Computed values

We ran r2SCAN meta-GGA on Pb4AlRuTa2O12 (I4/mmm) and found that its largest local magnetic moment (spin contribution) is 0.622 μ_B. We ran DFT (PBEsol) on Cs2CoSe2 (Ibam) (+0.8% isotropic strain within the (100) plane) (remark: not the ground state) and found that its largest local magnetic moment (spin contribution) is 2.129 μ_B, its elastic strain energy is 0.559 meV atom⁻¹ and its average in-plane stress (σ_xx + σ_yy)/2 (tensile > 0) is 0.334 GPa. When LiLaVO4 (P4/nmm) (alternating spin-up and spin-down (100) planes) is calculated with r2SCAN+rVV10, the largest local magnetic moment (spin contribution) is 0.706 μ_B and the energy difference E − E_FM (reference initialized as FM) is 1.14 meV per V atom. Experimentally, BiFeO3 (R3c) has an ordered moment of 3.9 μB (for Fe, give or take 0.2, including the spin that spreads onto neighbouring oxygen, at 5 K, by inelastic neutron scattering, on a single crystal). When BiFeO3 (Pm-3m) is calculated with HSE06 hybrid DFT, the largest local magnetic moment (spin contribution) is 4.270 μ_B. When Mo2Ni3P (P63/mmc) is calculated with DFT (PBE), the largest local magnetic moment (spin contribution) is 0.120 μ_B. When Ca4Fe2O7 (Cmce) is calculated with r2SCAN meta-GGA, the largest local magnetic moment (spin contribution) is 3.900 μ_B. When Fe2TiO5 (Cmc21) (uniaxial strain ε = +3% along [100]) is calculated with revPBE, the largest local magnetic moment (spin contribution) is 3.964 μ_B. When BaMn2Sb2O8 (R-3) is calculated with r2SCAN meta-GGA, the largest local magnetic moment (spin contribution) is 4.490 μ_B. We ran RPBE+U on an ultrathin sheet of NiO8Cl2 (under an in-plane biaxial strain of +1%) and found that its largest local magnetic moment (spin contribution) is 1.842 μ_B. In experiments on unstrained ZnCr2Se4 (Fd-3m), the ordered moment is 3 μB (for Cr, 4.2 K). When ZnCr2Se4 (Fd-3m) (uniaxial strain ε = -2.4% along [111]) is calculated with HSEsol, the largest local magnetic moment (spin contribution) is 3.208 μ_B. Experiment gives unstrained NiO (rhombohedral, R-3m) an ordered moment of 2 μB (for Ni, neutron diffraction). We ran PBE+rVV10L+U on NiO (R-3m) (+3% isotropic strain within the (0001) plane) and found that its largest local magnetic moment (spin contribution) is 1.743 μ_B. When Mn2SSe (C222) is calculated with DFT (PBE), the largest local magnetic moment (spin contribution) is 3.896 μ_B.